Calculated properties

Cu4LaO8Sc2Y (No. 12) was studied in r²SCAN, where its volume per atom equals 14.8 Å³ per atom. RhSi2Y2 (No. 127) was studied in GGA-PBEsol, where its volume per atom equals 18.6 Å³ per atom. Sn4Ge4TeSSe6 (Pm) was studied in HSE06, where its volume per atom equals 25.9 Å³ per atom. Within r²SCAN, Ge3Si2 (No. 141) is found to have a volume per atom of 21.6 Å³ per atom. Ag5Au2Cu (No. 139) was studied in EAM (force field), where its volume per atom equals 16.3 Å³ per atom. Within HSE06, RbKNa2Se2 (P4mm) is found to have a volume per atom of 30.2 Å³ per atom. Within GGA-PBEsol, CdS4Zn3 (No. 8) is found to have a volume per atom of 20.5 Å³ per atom. Within r²SCAN, Co2Ni4CuPt3 (C2) is found to have a volume per atom of 12.3 Å³ per atom. B2LaNRh2 (No. 139) was studied in GGA-PBEsol, where its volume per atom equals 12.3 Å³ per atom. Cs3PSe3 (R3m) was studied in GGA-PBEsol, where its volume per atom equals 36.0 Å³ per atom. AgBiSTe (No. 129) was studied in PET-MAD-S 1.6 (machine-learned potential), where its volume per atom equals 25.9 Å³ per atom. Ag4SbSn (No. 123) was studied in GGA-PBEsol, where its volume per atom equals 19.5 Å³ per atom. Within r²SCAN, Se3TaTe (No. 40) is found to have a volume per atom of 24.8 Å³ per atom. SrSb2O6 (C2/m) was studied in GGA-PBEsol, where its volume per atom equals 15.1 Å³ per atom. When SrSb2O6 (P-31m) is measured, the volume is 14.35 Å³/atom (294 K, diffraction). Ag2BiK4Sb (No. 38) was studied in BEEF-vdW, where its volume per atom equals 37.4 Å³ per atom. HfN8Ti6Zr (No. 69) was studied in r²SCAN, where its volume per atom equals 10.2 Å³ per atom. Within GGA-PBEsol, PbGa2O4 (Fd-3m) is found to have a volume per atom of 12.7 Å³ per atom. As measured, PbGa2O4 (P1) has a volume of 15.07 Å³/atom (diffraction). In4PtSr (No. 63) was studied in GGA-PBEsol, where its volume per atom equals 24.0 Å³ per atom. Within PET-OMAD-S (machine-learned potential), Bi2ZnZr6 (No. 189) is found to have a volume per atom of 22.1 Å³ per atom. Within r²SCAN, C2HfN2TaZr2 (No. 12) is found to have a volume per atom of 12.0 Å³ per atom. Within GGA-PBEsol, Al2CaIn2Se7SrTe (No. 1) is found to have a volume per atom of 27.7 Å³ per atom. Mg2Pb3Se2Te3 (No. 71) was studied in GGA-PBEsol, where its volume per atom equals 28.6 Å³ per atom. Within LAK, BaSiN2 (I-42d) is found to have a volume per atom of 14.7 Å³ per atom. As measured, BaSiN2 (Cmce) has a volume of 15.09 Å³/atom (150 K, diffraction). CaRhSb2 (No. 160) was studied in GGA-PBEsol, where its volume per atom equals 24.0 Å³ per atom.